| Formula | Space group | Method | Result | experiment |
|---|---|---|---|---|
| ZnB12O14(OH)10 | P21/c | revTPSS | lattice parameter a 11.693 angstrom; unit cell dimension b 8.673 angstrom; cell parameter along the c axis 8.739 angstrom; β 101.90 degrees | - |
| trippkeite (As2CuO4) | - | B3LYP | average volume per atom 17 Å³ per atom | volume = 14.65 Å³/atom (diffraction) |